Computed values

compound; symmetry; system; experiment; functional; remark; result
SrGa₂In₂; Imm2, orthorhombic; -2.4% (010) biaxial strain, out-of-plane dimension fixed; -; DFT-PBE; -; "mean distance to the closest neighbouring atom 2.830 angstrom; shortest In–neighbor distance in the first coordination shell 2.631 angstrom; longest In–neighbour distance in the first coordination sphere 2.888 angstrom"
Ag₂SeBr₆; Fm-3m, cubic; -; -; DFT-PBEsol; -; volume per atom 26.9 Å³ per atom
MoAg; Cmmm, orthorhombic; -; -; DFT-PBEsol; -; "mean density of states in a window of roughly ±0.2 eV centred on EF 0.700 states/eV per atom; average band velocity magnitude at EF 5.560 10⁵ m/s"
4H-SiC; P63mc; +1.2% biaxial strain in the (0001) plane; unstrained SiC (R3m): volume = 10.33 Å³/atom (diffraction); GFN1-xTB (tight binding); -; volume per atom 11.5 Å³ per atom
Zn₂TiSnO₆; C2/m, monoclinic; -; -; MACE-MPA-0 (machine-learned potential); -; softest optical mode frequency at q = 0 (negative if unstable) -202.8 cm^-1
ordered Mg₀.₂₅Cd₀.₇₅Se; Amm2, orthorhombic; ε_[100] = -1.5%, uniaxial; -; revPBE; -; CBM effective mass 0.10 mₑ
Ca₃MgO₄; P4/mmm, tetragonal; -; -; DFT-r2SCAN; -; calculated electronic band gap 4.39 eV
Ba₃Cd₂As₄; C2/m, monoclinic; +1% (100) biaxial strain, out-of-plane dimension fixed; -; DFT-PBE; -; "energy difference ΔE with respect to the unstrained lattice 1.658 meV atom⁻¹; direction-averaged in-plane stress σip (positive for tension) 0.904 GPa"
NaYAsBr; R3m, rhombohedral; (0001) in-plane biaxial strain of -2%; -; DFT-HSE06; -; calculated smallest valence-to-conduction band gap at the same k-point 2.708 eV
Sr2ZrTiS6; P-3m1; -; -; DFT-PBE; -; calculated electronic band gap 0.00 eV
iron palladium; R-3m, rhombohedral; (0001) in-plane biaxial strain of -2%; -; DFT-PBEsol; -; volume per atom 13.0 Å³ per atom
Ti₅NbN₆; P-3m1, trigonal; ε_[1-100] = +0.75%, uniaxial; -; GFN1-xTB (tight binding); -; volume per atom 8.6 Å³ per atom
Sr₃HfTi₂O₉; P4/mmm, tetragonal; (100) in-plane biaxial strain of -1%; -; DFT-r2SCAN; doubtful; mh* (harmonic average over directions) 1.243 mₑ
InB₃N₃P; P3m1, trigonal; -; -; PBE+D3(BJ); -; "ρ 4.027 g/cc; mean distance to the closest neighbouring atom 1.817 angstrom; lattice constant a 2.685 angstrom; unit-cell parameter c 14.55 angstrom; average In-site bond length (3 nearest neighbors) 2.252 angstrom"
niobium hemicarbide; P-3m1, trigonal; (0001) in-plane biaxial strain of -1%; -; DFT-r2SCAN; -; "mean density of states in a window of roughly ±0.2 eV centred on EF 0.319 states/eV per atom; energy difference ΔE with respect to the unstrained lattice 4.585 meV atom⁻¹; direction-averaged in-plane stress σip (positive for tension) -5.260 GPa"
LuYAl₂O₆; R32, rhombohedral; (0001) in-plane biaxial strain of -2%; -; DFT-PBE; -; "energy difference ΔE with respect to the unstrained lattice 13.37 meV atom⁻¹; direction-averaged in-plane stress σip (positive for tension) -10.46 GPa"